orthorhombic SrZn [No. 62] | GGA-PBEsol | DOS near EF (about ±0.2 eV): 0.884 states/eV per atom
triclinic In3N2P [No. 1], point defect Si_N (site 2 of 4), 1 in every 16 substituted | r2SCAN meta-GGA (remark: doubtful: the cells may differ in a second way, such as a distortion that only some of them made, so their differences needn't come from the stated change) | average bond length at the dopant site (4 nearest neighbors): 2.541 Å
orthorhombic LiCu2Ag2Zn4 [No. 71] | DFT-LDA | computed electronic band gap: 0.00 eV
Rh8Pd [I4/mmm] | GGA-PBEsol | DOS near EF (about ±0.4 eV): 1.459 states/eV per atom
triclinic Zr3Ti5PN7 [No. 1], dopants close together | r2SCAN meta-GGA | shortest P–P distance: 2.853 Å
tetragonal YPt3Ga4 [No. 123] | r2SCAN meta-GGA | DOS near EF (about ±0.4 eV): 0.438 states/eV per atom
monoclinic In5NAs3Sb [No. 8] | PET-OMAD-S (machine-learned potential) | average volume per atom: 26.6 A^3/atom
monoclinic Hf4NbS10 [No. 12] | HSE06+D3(BJ) | DOS near EF (about ±0.4 eV): 0.183 states/eV per atom
tetragonal Sc3Si2 [No. 127], point defect Al_Si, 1 in every 12 substituted | HISS | DOS near EF (about ±0.4 eV): 0.548 states/eV per atom
cubic Nb3Cr (1 1 0) surface [No. 225], 6.7 Å slab | r2SCAN meta-GGA (remark: doubtful) | DOS near EF (about ±0.2 eV): 1.281 states/eV per atom
cubic BeZn3Se4 [No. 215], point defect As_Se, 1 in every 16 substituted | r2SCAN meta-GGA | substitutional energy: 2.27 eV
LaNbO4 [Cmc21], (110) surface, 7.6 Å film | r2SCAN+D3(BJ) | computed minimum vertical band gap: 4.104 eV [experimental value: bulk LaNbO4 (monoclinic fergusonite, C2/c): band gap 4.35 eV (powder, UV-vis diffuse reflectance)]